Simulation summary

r²SCAN predicts that K₃Rb₂AuO₂Te [P4̄m2] (remark: doubtful) has a hole conductivity effective mass (directional harmonic mean) of 2.091 m₀.
r²SCAN predicts that C₆H₆AlIO₂ [P1̄] (remark: doubtful) has a hole conductivity effective mass (directional harmonic mean) of 2.707 m₀.
r2SCAN+D3(BJ) predicts that Ga₂ScB₃N₆ [P6̄2m] (remark: doubtful) has a hole conductivity effective mass (directional harmonic mean) of 1.020 m₀.
LDA predicts that BaSr₂Bi₂O₆ [I4/mmm] has a hole conductivity effective mass (directional harmonic mean) of 0.252 m₀.
rev-vdW-DF2 gives As2Se3 [C2/m] a hole conductivity effective mass (directional harmonic mean) of 0.259 m₀.
optPBE-vdW gives AsO₂ (arsenic dioxide) [C2/m] (remark: doubtful) a hole conductivity effective mass (directional harmonic mean) of 0.965 m₀.
GLLB-SC gives C₁₀H₆Tl₂F₄N₄ [C2/m] (4 GPa) (remark: doubtful) a hole conductivity effective mass (directional harmonic mean) of 2.378 m₀.
PBEsol gives Cs₂MnF₅ [P4/mmm] ((001) biaxial strain, ε∥ = +1.5%, ε⊥ = 0) (remark: not the ground state; doubtful: the gap is so narrow that the bands may be inverted) a hole conductivity effective mass (directional harmonic mean) of 1.641 m₀.
HSE06+D3 gives C₁₀H₈N₆ [P2₁] (remark: doubtful) a hole conductivity effective mass (directional harmonic mean) of 8.829 m₀.
PBEsol gives orthorhombic ZnGeN2 [Pna21] (+2% uniaxial strain along [001], other dimensions held) a hole conductivity effective mass (directional harmonic mean) of 0.468 m₀, a strain-induced change in total energy of 4.952 meV/atom and a σ (uniaxial, tension positive) of 7.149 GPa.
TASK predicts that Ac₂SeTeBr₂ [P3̄m1] has a hole conductivity effective mass (directional harmonic mean) of 0.428 m₀.
r²SCAN gives Ba2HfSTe2Se [Immm] a hole conductivity effective mass (directional harmonic mean) of 0.365 m₀.
r2SCAN+rVV10 gives Cs₂Rb₂NiPdSe₄ [Pmm2] (remark: doubtful) a hole conductivity effective mass (directional harmonic mean) of 2.237 m₀.
LDA gives Bi₃SbS₃ [P2₁/m] ((100) biaxial strain, ε∥ = +2%, ε⊥ = 0) a hole conductivity effective mass (directional harmonic mean) of 0.443 m₀.
r2SCAN+D3(BJ) gives InGaSe2 [P3m1] a hole conductivity effective mass (directional harmonic mean) of 0.248 m₀, a Hill shear modulus of 16.78 GPa, an isotropic Young's modulus in the Voigt–Reuss–Hill (VRH) scheme of 42.14 GPa, an elastic stiffness constant C11 of 82.61 GPa and an elastic stiffness constant C12 of 25.55 GPa.
optB88-vdW gives Ba₂SrTi₃O₉ [Cm] (+3% [001]/[100] shear strain) (remark: doubtful) a hole conductivity effective mass (directional harmonic mean) of 1.373 m₀.
PBEsol predicts that Ag₃NO₃Se [R3c] has a hole conductivity effective mass (directional harmonic mean) of 1.395 m₀, a Hill shear modulus of 9.29 GPa, an isotropic Young's modulus in the Voigt–Reuss–Hill (VRH) scheme of 26.29 GPa, an elastic stiffness constant C11 of 78.99 GPa and an elastic stiffness constant C12 of 51.15 GPa.
GLLB-SC predicts that alpha-krypton(II) fluoride (1.5 GPa) (remark: doubtful: the differences between the cells may be largely numerical noise or rounding) has a hole conductivity effective mass (directional harmonic mean) of 3.636 m₀.
PBEsol gives Y₂Pt₂O₅ [P4₂/m] (remark: doubtful) a hole conductivity effective mass (directional harmonic mean) of 6.601 m₀.
r²SCAN predicts that hexagonal WO3 [P6/mmm] (+2% biaxial strain in the (11-20) plane) (remark: doubtful) has a hole conductivity effective mass (directional harmonic mean) of 1.912 m₀.
PBEsol gives Rb₂GeClBr₅ [I4mm] (biaxial ε∥ = +1.6%, (001) plane) (remark: doubtful) a hole conductivity effective mass (directional harmonic mean) of 1.076 m₀.
r2SCAN+D3(BJ) predicts that SnH2F2 [C2/c] (at 2 GPa) (remark: doubtful) has a hole conductivity effective mass (directional harmonic mean) of 0.761 m₀.
mTASK gives 2H delafossite copper aluminum dioxide (+0.8% uniaxial strain parallel to [112̄0]) (remark: doubtful) a hole conductivity effective mass (directional harmonic mean) of 8.613 m₀. Experimentally, unstrained CuAlO2 (delafossite 3R, R-3m) has a hole mass of 0.9 m_e (single crystal, in the basal plane, 300 K, ARPES).
LDA gives Ag2ZnSiO4 [I-4] a hole conductivity effective mass (directional harmonic mean) of 2.251 m₀.
M11-L gives ScHI₂ [R3m] a hole conductivity effective mass (directional harmonic mean) of 1.273 m₀.
r²SCAN gives LaSH [P6̄m2] (3 GPa) a hole conductivity effective mass (directional harmonic mean) of 0.452 m₀.
PBEsol+D3(BJ) gives PbZn5S4Te2 [R3] a hole conductivity effective mass (directional harmonic mean) of 0.494 m₀.
PBEsol gives MgCd4STe4 [I-4m2] a hole conductivity effective mass (directional harmonic mean) of 0.213 m₀, a Hill shear modulus of 13.81 GPa, an isotropic Young's modulus in the Voigt–Reuss–Hill (VRH) scheme of 37.47 GPa, an elastic stiffness constant C11 of 67.63 GPa and an elastic stiffness constant C12 of 26.58 GPa.
LAK gives ZrSn₂S₄Se₂ [Cm] (+1.6% uniaxial strain parallel to [010]) a hole conductivity effective mass (directional harmonic mean) of 0.503 m₀.
LAK gives BaTiS₃ (barium titanium trisulfide) [P3m1] a hole conductivity effective mass (directional harmonic mean) of 1.037 m₀.
PBEsol gives Ca6As3P [Cm] (on the lattice of Sr6As3P) a hole conductivity effective mass (directional harmonic mean) of 0.308 m₀.
LDA gives 4H-germanium carbide a hole conductivity effective mass (directional harmonic mean) of 0.461 m₀.